First-principles data

1. Mg2ZnSi2 (P2/c, #13): PBEsol calculated density 3.024 g cm⁻³, mean distance to the closest neighbouring atom 2.540 angstrom, unit-cell parameter a 5.671 angstrom, lattice parameter b 4.945 angstrom, lattice parameter c 7.223 angstrom, β (conventional cell) 112.7 deg
2. In6PAs5 (P3m1, #156): LDA calculated density 5.623 g cm⁻³, mean distance to the closest neighbouring atom 2.587 angstrom, unit-cell parameter a 4.239 angstrom, lattice parameter c 20.77 angstrom, average nearest-neighbor distance at the 4-coordinate In site 2.596 angstrom
3. CaMgS2 (Fd-3m, #227): PBEsol calculated density 2.699 g cm⁻³, mean distance to the closest neighbouring atom 2.670 angstrom, unit-cell parameter a 10.82 angstrom
4. CdB2CSn (Ima2, #46), at 9 GPa: PBEsol calculated density 6.362 g cm⁻³, mean distance to the closest neighbouring atom 1.849 angstrom, average nearest-neighbor distance at the 3-coordinate Sn site 2.533 angstrom
5. WSn2 (P6222): PBE calculated density 11.69 g cm⁻³, mean distance to the closest neighbouring atom 2.924 angstrom, unit-cell parameter a 5.248 angstrom, lattice parameter c 7.524 angstrom, average nearest-neighbor distance at the 10-coordinate Sn site 2.991 angstrom
6. AuHg (P63/mmc): PBE calculated density 13.77 g cm⁻³, mean distance to the closest neighbouring atom 2.840 angstrom, unit-cell parameter a 4.491 angstrom, lattice parameter c 5.492 angstrom, average nearest-neighbor distance at the 6-coordinate Hg site 2.934 angstrom
7. NaCuI2 (R-3m, #166): r²SCAN calculated density 5.060 g cm⁻³, mean distance to the closest neighbouring atom 2.974 angstrom, unit-cell parameter a 4.248 angstrom, lattice parameter c 21.45 angstrom, average nearest-neighbor distance at the 6-coordinate I site 3.040 angstrom
8. B4PAsSb2 (Cm, #8): PBEsol calculated density 5.411 g cm⁻³, mean distance to the closest neighbouring atom 2.066 angstrom, unit-cell parameter a 11.55 angstrom, lattice parameter b 3.487 angstrom, lattice parameter c 6.074 angstrom, β (conventional cell) 99.88 deg
9. Li3Ag3PAs (P3m1, #156): PBEsol calculated density 5.740 g cm⁻³, mean distance to the closest neighbouring atom 2.567 angstrom, unit-cell parameter a 4.387 angstrom, lattice parameter c 7.817 angstrom, average distance from the Ag site to its first coordination shell 2.859 angstrom
10. HfO2 (Pbcn): PBEsol calculated density 9.646 g cm⁻³, mean distance to the closest neighbouring atom 2.032 angstrom, unit-cell parameter a 4.892 angstrom, lattice parameter b 5.703 angstrom, lattice parameter c 5.195 angstrom, average nearest-neighbor distance at the 6-coordinate Hf site 2.085 angstrom; vs experiment: HfO2 (phase not stated): density = 10.1 g/cm³
11. α-HMnO2, started as Pmc21: PBEsol (remark: not the ground state) calculated density 4.244 g cm⁻³, mean distance to the closest neighbouring atom 1.376 angstrom, unit-cell parameter a 10.56 angstrom, lattice parameter b 2.882 angstrom, lattice parameter c 4.524 angstrom, shortest Mn–X distance (X any atom) 1.907 angstrom; vs experiment: density = 4.2 g/cm³ (groutite, given as specific gravity), a = 10.667, b = 2.871, c = 4.554 Å (groutite (diaspore type), 298 K, Pnma setting, diffraction, on the paper's own axes)
12. TaNbC2 (Fd-3m): PBEsol calculated density 11.27 g cm⁻³, mean distance to the closest neighbouring atom 2.217 angstrom, unit-cell parameter a 8.888 angstrom